Calculated properties

## Ba$_{2}$SrCaTi$_{4}$O$_{12}$ [I4/mmm], (110)-plane biaxial strain: -3%
DFT-PBEsol results
unit cell dimension a: 7.828 Å
c: 7.598 Å
density: 5.612 g/cm3
average distance from each atom to its closest neighbor: 2.074 Å
minimum first-shell coordination distance d$_{min}$ of Ca: 2.618 Å
distance from Ca to its farthest first-shell neighbor: 3.000 Å

## V$_{3}$AgO$_{6}$ [P2]
PBE+U results
unit cell dimension a: 5.133 Å
b: 9.179 Å
c: 6.518 Å
conventional unit cell angle β: 105.2 deg

## CoP4 [Immm], at 3 GPa
DFT-PBEsol results
unit cell dimension a: 3.218 Å
b: 4.749 Å
c: 8.940 Å
density: 4.445 g/cm3
average distance from each atom to its closest neighbor: 2.303 Å
minimum first-shell coordination distance d$_{min}$ of Co: 2.308 Å

## TaWCo6 [P-6m2], +1.5% biaxial strain in the (0001) plane
DFT (LDA) results
unit cell dimension a: 5.108 Å
c: 3.996 Å
density: 13.21 g/cm3
average distance from each atom to its closest neighbor: 2.450 Å
minimum first-shell coordination distance d$_{min}$ of W: 2.515 Å
distance from W to its farthest first-shell neighbor: 2.555 Å

## Cs$_{3}$BrI$_{2}$ [C2/m], (010)-plane biaxial strain: +2%
DFT-PBEsol results
unit cell dimension a: 19.17 Å
b: 6.171 Å
c: 11.07 Å
density: 4.547 g/cm3
average distance from each atom to its closest neighbor: 3.800 Å
minimum first-shell coordination distance d$_{min}$ of Br: 3.761 Å

## Nb$_{2}$Ru$_{4}$CuAl$_{3}$ [Amm2]
DFT (r2SCAN) results
unit cell dimension a: 3.089 Å
b: 4.273 Å
c: 21.69 Å
density: 8.523 g/cm3
average distance from each atom to its closest neighbor: 2.589 Å
minimum first-shell coordination distance d$_{min}$ of Ru: 2.570 Å

## LiBaGaP$_{2}$ [I$\bar{4}$m2]
DFT-PBEsol results
unit cell dimension a: 3.972 Å
c: 13.07 Å
density: 4.443 g/cm3
average distance from each atom to its closest neighbor: 2.634 Å
minimum first-shell coordination distance d$_{min}$ of Ba: 3.349 Å
distance from Ba to its farthest first-shell neighbor: 3.349 Å

## gamma-LiAlO$_{2}$
DFT-PBEsol results
unit cell dimension a: 5.173 Å
c: 6.265 Å
density: 2.611 g/cm3
average distance from each atom to its closest neighbor: 1.807 Å
expt.: a = 5.169, c = 6.268 Å (γ, tetragonal), density = 2.55 g/cm³ (γ)

## RuNbO$_{4}$ [Cmmm], +1.2% strain applied along the [010] axis
DFT-PBEsol results
unit cell dimension a: 6.506 Å
b: 6.675 Å
c: 3.076 Å
density: 6.413 g/cm3
average distance from each atom to its closest neighbor: 1.999 Å
minimum first-shell coordination distance d$_{min}$ of Ru: 1.987 Å

## In$_{2}$AlGaAs$_{4}$ [Pm], +1% strain applied along the [100] axis
DFT-PBEsol results
unit cell dimension a: 7.237 Å
b: 4.127 Å
c: 20.41 Å
density: 5.115 g/cm3
average distance from each atom to its closest neighbor: 2.501 Å
minimum first-shell coordination distance d$_{min}$ of Al: 2.456 Å

## SrMn$_{3}$Cr$_{4}$O$_{12}$ [Im$\bar{3}$]
PBE+U results
unit cell dimension a: 7.503 Å

## trigonal Se [P3221], +1.6% uniaxial strain along [11-20]
PBE+D3(BJ) results
unit cell dimension a: 4.044 Å
c: 5.128 Å
density: 5.365 g/cm3
average distance from each atom to its closest neighbor: 2.443 Å
minimum first-shell coordination distance d$_{min}$ of Se: 2.443 Å
distance from Se to its farthest first-shell neighbor: 2.448 Å
expt.: unstrained Se (gray (hexagonal), P3121): a = 4.36, c = 4.95 Å; unstrained Se (gray (metallic), hexagonal, P3121): density = 4.81 g/cm³ (293 K)

## Pd$_{2}$NiBi [Pmma]
DFT-PBE results
unit cell dimension a: 9.289 Å
b: 5.845 Å
c: 4.924 Å

## BaCaOSe [P4/mmm], pressure: 3 GPa
DFT-PBE results
unit cell dimension a: 3.945 Å
c: 6.225 Å
density: 4.670 g/cm3
average distance from each atom to its closest neighbor: 2.789 Å
minimum first-shell coordination distance d$_{min}$ of Ca: 2.789 Å
distance from Ca to its farthest first-shell neighbor: 3.113 Å

## TiS [P$\bar{6}$m2], -1% strain applied along the [0001] axis
DFT-PBEsol results
unit cell dimension a: 3.231 Å
c: 3.154 Å
density: 4.654 g/cm3
average distance from each atom to its closest neighbor: 2.443 Å
minimum first-shell coordination distance d$_{min}$ of S: 2.443 Å
distance from S to its farthest first-shell neighbor: 2.443 Å
expt.: unstrained TiS (P-6m2): a = 3.287, c = 3.21 Å (powder); unstrained TiS (hexagonal, P63/mmc): density = 4.46 g/cm³ (theoretical density)

## SrCaTi$_{2}$O$_{6}$ [Cmcm]
DFT-PBEsol results
unit cell dimension a: 7.690 Å
b: 7.721 Å
c: 7.718 Å
density: 4.630 g/cm3
average distance from each atom to its closest neighbor: 2.058 Å
minimum first-shell coordination distance d$_{min}$ of Ti: 1.942 Å

## cubic SrTiO$_{3}$ [Pm$\bar{3}$m], +2.4% strain applied along the [111] axis
DFT-PBEsol results
unit cell dimension a: 3.910 Å
density: 5.101 g/cm3
average distance from each atom to its closest neighbor: 2.111 Å
minimum first-shell coordination distance d$_{min}$ of O: 1.955 Å
distance from O to its farthest first-shell neighbor: 1.955 Å
mean transverse normal strain: -0.571 %
expt.: unstrained SrTiO3 (Pm-3m): density = 5.13 g/cm³ (specific gravity); unstrained SrTiO3 (perovskite, Pm-3m): a = 3.905 Å (298 K)

## BiTaO$_{4}$ [Cmmm]
DFT-PBE results
unit cell dimension a: 7.253 Å
b: 7.393 Å
c: 3.250 Å
density: 8.652 g/cm3
average distance from each atom to its closest neighbor: 2.056 Å
shortest interatomic distance involving Bi: 2.328 Å
expt.: BiTaO4 (phase not stated): density = 9.149 g/cm³ (from XRD lattice parameters)

## Ta$_{3}$Nb$_{3}$Br$_{16}$ [Cm]
PBE+D3(BJ) results
unit cell dimension a: 12.20 Å
b: 7.044 Å
c: 13.52 Å
density: 6.294 g/cm3
average distance from each atom to its closest neighbor: 2.616 Å
conventional unit cell angle β: 107.5 deg

## antifluorite K$_{2}$SnCl$_{6}$
DFT-PBE results
unit cell dimension a: 10.21 Å
density: 2.559 g/cm3
average distance from each atom to its closest neighbor: 2.718 Å
shortest interatomic distance involving Sn: 2.464 Å
expt.: a = 9.98 Å (K2PtCl6 type), density = 2.7 g/cm³ (specific gravity)

## Al$_{4}$P$_{2}$AsSb [Pmm2], (010)-plane biaxial strain: -1%
DFT-PBEsol results
unit cell dimension a: 3.985 Å
b: 8.115 Å
c: 5.625 Å
density: 3.347 g/cm3
average distance from each atom to its closest neighbor: 2.422 Å
minimum first-shell coordination distance d$_{min}$ of Al: 2.389 Å

## Ti$_{2}$CSe$_{2}$ [I4/mmm], pressure: 6 GPa
PBE+D3(BJ) results
unit cell dimension a: 4.062 Å
c: 9.943 Å
density: 5.378 g/cm3
average distance from each atom to its closest neighbor: 2.264 Å
average distance from the Se site to its 4 nearest neighbors: 2.614 Å

## InGaN2 [Cm], +0.5% uniaxial strain along [001]
DFT-PBEsol results
unit cell dimension a: 12.35 Å
b: 3.340 Å
c: 8.051 Å
density: 6.607 g/cm3
average distance from each atom to its closest neighbor: 2.011 Å
minimum first-shell coordination distance d$_{min}$ of Ga: 1.915 Å

## MoO$_{2}$Se [P4/mmm], pressure: 15 GPa
DFT-PBE results
unit cell dimension a: 3.694 Å
c: 4.893 Å
density: 5.147 g/cm3
average distance from each atom to its closest neighbor: 1.997 Å
minimum first-shell coordination distance d$_{min}$ of Se: 2.447 Å
distance from Se to its farthest first-shell neighbor: 2.447 Å